compound	symmetry	method	r2SCAN-calculated ε$_{inf}$	observed
Na2CdBr4	Cmmm	r2SCAN	3.07	-
ZnBeS2	I-42d	r2SCAN	5.24	-
GaCsTe$_2$	I4/mcm, no. 140	r2SCAN	6.05	-
Zn$_2$MgO$_3$	Immm, no. 71	r2SCAN	4.10	-
BaGeO$_7$Te$_2$	Ama2, no. 40	r2SCAN	4.45	-
Cd$_2$MgGeTe$_2$Se$_2$	P3m1, no. 156	r2SCAN	10.11	-
LaKP$_2$Se$_6$	P2$_1$/c, no. 14	r2SCAN	6.08	-
(C2H6)(CH4)(HCl)2(PBrF2)	P1	r2SCAN	2.23	-
GaAcN$_2$	P3$_1$21, no. 152	r2SCAN	6.54	-
Rb$_2$GeCl$_6$	Fm-3m, no. 225	r2SCAN	2.91	-
AlB4P4N	R3m	r2SCAN	7.91	-
Na2S3	C2/c	r2SCAN	4.16	-
zinc cyanamide	R-3m, no. 166	r2SCAN	4.49	-
Zn$_2$Ba$_2$BrF$_7$	P2$_1$/m, no. 11	r2SCAN	2.68	-
RbBaSnNbO6	F-43m	r2SCAN	4.60	-
Ga$_2$InN$_3$	Cc, no. 9	r2SCAN	6.31	Ga2InN3 (alloy, P63mc): electronic permittivity 5.48 (film, NIR-UV spectroscopic ellipsometry)
GeSiAs2	R3m	r2SCAN	10.24	-
Sc$_2$LuNdO$_6$	P2$_1$/m, no. 11	r2SCAN	4.46	-
AlSrH$_5$	P2$_1$2$_1$2$_1$, no. 19	r2SCAN	4.17	-